Simulation summary

At the DFT-HSE06 level, ordered SnS<sub>0.4</sub>Te<sub>0.6</sub> (Cm, #8) shows a calculated smallest direct gap of 0.359 eV and a reciprocal of the direction-averaged inverse hole effective mass of 0.087 m₀.

According to HSE06+D3(BJ), HfSn<sub>2</sub>Se<sub>6</sub> (R-3, #148) (+3.6% uniaxial strain along [11-20]) has a calculated smallest direct gap of 0.936 eV, an E<sub>strain</sub> of 9.085 meV per atom and a tension-positive uniaxial stress of 3.236 GPa.

At the DFT-PBEsol level, Ca<sub>2</sub>TaN<sub>3</sub> (C2/c, #15) shows a volume of 15.1 A^3/atom.

At the MACE-MPA-0 (machine-learned potential) level, ordered MoGe<sub>0.5</sub>Si<sub>1.5</sub> (C2, #5) shows a lowest zone-centre optic mode frequency (negative when imaginary) of 128.0 1/cm.

At the DFT-r2SCAN level, SrPbMgO<sub>2</sub>ICl (Cm, #8) shows a lowest zone-centre optic mode frequency (negative when imaginary) of 55.20 1/cm.

According to DFT-PBEsol, Cd<sub>5</sub>ZnSeS<sub>3</sub>Te<sub>2</sub> (Cm, #8) (-2% biaxial strain in the (010) plane) (remark: without LO-TO splitting) has a highest phonon wavenumber at q = 0 (without LO–TO splitting) of 303 1/cm.

At the DFT-PBEsol level, Cu<sub>2</sub>ZnIn<sub>2</sub>Se<sub>2</sub>S<sub>3</sub> (Cm, #8) shows a ΔH<sub>f</sub> of -0.52 eV per atom.

At the BEEF-vdW level, Ti<sub>3</sub>Co<sub>2</sub>Ga<sub>3</sub> (P-62m, #189) shows a ΔH<sub>f</sub> of -0.46 eV per atom.

At the DD-r2SCANH level, GeBiTe<sub>2</sub>Se (C2, #5) (-0.5% biaxial strain in the (001) plane) shows a calculated smallest direct gap of 0.872 eV.

According to DFT-HSE06, Fr<sub>2</sub>K<sub>2</sub>OBr<sub>2</sub> (I4/mmm, #139) has a calculated smallest direct gap of 2.201 eV.

According to DFT-r2SCAN, HfSn<sub>3</sub>O<sub>8</sub> (P-4m2, #115) (-0.5% uniaxial strain along [001]) (remark: without LO-TO splitting) has a highest phonon wavenumber at q = 0 (without LO–TO splitting) of 759 1/cm.

According to LAK, VSi (P2<sub>1</sub>3, #198) has a calculated energy band gap of 0.00 eV.

According to DFT-HSE06, MgPdCuGa (F-43m) has a compression modulus of 110 GPa.

At the HSEsol level, WPdPt (Cmcm, #63) (+1.2% biaxial strain in the (100) plane) shows a volume of 14.8 A^3/atom.

According to rMS-RPBEl, BAl<sub>3</sub>N<sub>2</sub>As<sub>2</sub> (P3m1, #156) has a volume of 15.0 A^3/atom.

According to r2SCAN+D3(BJ), bromine pentafluoride (BrF<sub>5</sub>) (Cmc2<sub>1</sub>, #36) (at 4.5 GPa) has a maximum first-shell F–neighbour separation r<sub>max</sub> of 1.839 Å and a volumetric change of -16.00 %.

According to DFT-r2SCAN, Sn2PbSi (C2/m) has a mass per unit volume of 6.071 g/cm^3, an average nearest-neighbor distance of 2.671 Å, an a-axis lattice constant of 15.12 Å, a unit-cell edge length b of 4.480 Å, a cell parameter along the c axis of 7.750 Å and a lattice parameter β (conventional cell) of 99.85 deg.

At the MEAM (force field) level, wurtzite aluminum nitride (P6<sub>3</sub>mc, #186) (-2% uniaxial strain along [0001]) shows a volume of 10.4 A^3/atom. Measurements on unstrained AlN (P63mc) find a volume of 10.43 Å³/atom (diffraction).

At the AK13 level, CuAl<sub>3</sub>P<sub>2</sub>S<sub>2</sub> (P-4m2, #115) shows a CBM effective mass of 0.54 m₀.

According to optB86b-vdW, Mg2SnPbPAs3 (P1) has a Mg<sub>2</sub>Sn<sub>2</sub>PAs<sub>3</sub>–Mg<sub>2</sub>Pb<sub>2</sub>PAs<sub>3</sub> mixing energy (C2 endmembers as reference) of -0.124 meV per atom.

At the DFT-PBEsol level, Mg6S5Te (Cm) shows an ε(0) of 7.2.

According to DFT-r2SCAN, Ga<sub>2</sub>BAlN<sub>3</sub>P (Pm, #6) has a ΔH<sub>f</sub> of -0.73 eV per atom.

According to DFT-PBEsol, stannite-type Cu<sub>2</sub>HgSiTe<sub>4</sub> has a volume of 27.3 A^3/atom.

According to GFN1-xTB (tight binding), B<sub>5</sub>N<sub>4</sub>P (I-4, #82) has a compression modulus of 309 GPa.